Simulation summary

When C10H5FN2 (P-1) is measured, a = 6.954, b = 7.366, c = 9.149 Å (single crystal, 293 K, single-crystal X-ray diffraction, on the paper's own axes). Within r2SCAN+D3(BJ), C10H5FN2 (P-1) (remark: doubtful: two programs disagree under rVV10) is found to have a length of lattice vector b of 7.069 Å.
Within optPBE-vdW, Ba4Se3 (C2/m) (on the lattice of Sr4Se3) is found to have a DOS within ~0.2 eV of EF of 0.606 states/eV per atom.